Calculated properties

r²SCAN gives YIn2AlO6 (R3) a calculated bandgap of 2.98 eV.
WC gives Ti substituting for Ta (site 2 of 2) in Ta4NbC5 (C2/m) (1 in 12) an electronic density of states near the Fermi level (within about 0.4 eV) of 0.322 states/eV per atom.
PET-MAD-S 1.6 (machine-learned potential) gives C40 tantalum disilicide(0001) surface (8.8 Å thick) an E_surf of 2.26 J/m^2.
vdW-DF-C09 predicts that the (11-20) surface of NaSnN (P63mc) (5.0 Å film) has a conduction band minimum below the vacuum level of 1.89 eV.
r²SCAN gives V substituting for W in WMo2Si6 (C222) (1 in 4) a lattice parameter a of 4.587 Å, a lattice parameter b of 7.947 Å, a cell length c of 6.548 Å, an average distance from the impurity site to the 10 nearest atoms of 2.576 Å and a change in average atomic volume of -0.538 %.
LDA gives Cd-site Al (next to 2 S and 2 Se) in Cd3SeS2 (Cmc2_1, No. 36) (x_Al = 16.7%) a calculated largest energy gap near the Fermi level of 0.870 eV and a calculated energy gap between occupied and unoccupied states of 0.000 eV.
GGA-PBEsol predicts that Pt2ZrY(010) surface (Amm2, No. 38) (7.0 Å thick) has a vacuum work function of 3.57 eV.
GGA-PBE gives the (11-20) surface of AlBN2 (R3m) (8.5 Å film) an ionization energy of 5.00 eV.
GGA-PBEsol gives a neutral Sc vacancy (6-fold site) in Sc3C2F (P-3m1, No. 164) (24 atoms/cell) (remark: doubtful: the moment doesn't fit the electron count, so bands are partly filled on this k-mesh) a total spin moment per cell of 2.64 μ_B and a maximum site-projected spin moment of 0.264 μ_B.
GGA-PBE gives BaPI(010) surface (Cc, No. 9) (5.1 Å thick) (remark: doubtful: the cells may differ in a second way, such as a distortion that only some of them made, so their differences needn't come from the stated change) a conduction band minimum below the vacuum level of 2.65 eV.
GGA-PBE predicts that RuAg(11-20) surface (P-6m2, No. 187) (8.1 Å thick) has an E_surf of 1.14 J/m^2.
HSE06@PBE gives rock-salt lithium chloride(001) surface (Fm-3m, No. 225) (10.2 Å thick) a conduction band minimum below the vacuum level of 0.94 eV.
PET-MAD-S 1.6 (machine-learned potential) predicts that CdAu (R-3m, No. 166) (remark: doubtful: it relaxed to a cell whose proportions differ from the given one's by over 8%) has a V/N of 19.4 Å³ per atom. When CdAu (Pm-3m) is measured, the volume is 18.30 Å³/atom (diffraction).
MACE-MPA-0 (machine-learned potential) predicts that InAl2GaO6 (Pm, No. 6) has a polycrystalline shear wave velocity of 4.069 km s⁻¹ and a Θ_D (elastic) of 617.4 K.
GGA-PBE predicts that ZrHfC2(10-10) surface (R-3m, No. 166) (5.7 Å thick) (remark: doubtful) has a vacuum work function of 3.92 eV.
rev-vdW-DF2 gives a sheet of BN (P-6m2) (2 layers) a cleavage energy E_cl of 0.38 J/m^2.